Calculated properties

formula  symmetry  case  theory  remark  result  lab value
rhombohedral SrAg6F8  R-3  -  DFT (PBEsol)  doubtful: it relaxed to a cell whose proportions differ from the given one's by over 8%  heat of formation -1.47 eV/atom  -
NaNCO  R3m  -1.2% biaxial strain in the (0001) plane  TASK  -  computed smallest direct gap 7.509 eV  -
Ca3Al3Si2TaO14  P321  -  evGW0@r2SCAN  -  computed smallest direct gap 7.785 eV  -
tetragonal AgIn3As2S2  P-4m2  -  DFT (PBEsol)  -  isotropic shear modulus μ (Hill approximation) 20.02 GPa; isotropic Young's modulus in the Voigt–Reuss–Hill (VRH) scheme 54.02 GPa; elastic constant C11 97.09 GPa; elastic constant C12 34.89 GPa; elastic constant C13 50.39 GPa; elastic constant C33 72.78 GPa  -
hexagonal MgLu2B6  P6_3/mmc  -  MACE-MPA-0 (machine-learned potential)  -  bulk modulus B 180 GPa  -
rhombohedral NbW2Mo3Co7  R3m  (0001) plane strained biaxially by -3.6%  DFT (r2SCAN)  -  magnetization M 0.82 μB/atom  -
tetragonal CaIrAl4Si2  P4/mmm  -  optB88-vdW  -  density of electronic states g(E) within roughly 0.2 eV on either side of the Fermi level 0.205 states/eV per atom  -
tetragonal PdCu2Al3  P4/mmm  (001) plane strained biaxially by -0.8%  DFT (r2SCAN)  -  a-axis length 3.025 Å; lattice parameter c 8.740 Å; density 6.528 g/cm³; ⟨d_NN⟩ 2.578 Å; minimum first-shell distance around Al 2.556 Å; d_max from Al to its first coordination shell 3.029 Å  -
In5Br4I  C2/m  -  OFR2  doubtful  hole effective mass (harmonic mean over directions) 0.315 m_e  -
tetragonal SnPb4S3Se2  I4/mmm  -  DFT (r2SCAN)  -  computed smallest direct gap 0.335 eV  -
hexagonal VAu2  P6/mmm  -  DFT (r2SCAN)  not the ground state; doubtful  atomic volume 16.2 Å³/atom  VAu2 (Cmcm): volume = 15.93 Å³/atom (diffraction)
Ca2MgTl4Al2  P1  -  PET-OMAD-S (machine-learned potential)  -  energy relative to the ordered C2/m structure 14.72 meV/atom  -
C6H8N2O3  C2/c  at 6 GPa  r2SCAN+rVV10  -  computed energy gap 3.10 eV  -
tetragonal CO2  P4_2/mnm  under an applied pressure of 2 GPa  rev-vdW-DF2  without LO-TO splitting  top zone-centre optical mode 2336 1/cm  CO2 (alpha-CO2 (cubic), Pa-3): highest zone-centre phonon = 2344 cm⁻¹ (film, 65 K, infrared transmission spectroscopy)
KH3Cu2S2O10  C2/m  -  revTPSS  -  magnetization M 0.11 μB/atom  -
LiH3NBr  P21  on the lattice of LiH3NI  HSE06+D3  -  computed energy gap 5.36 eV  -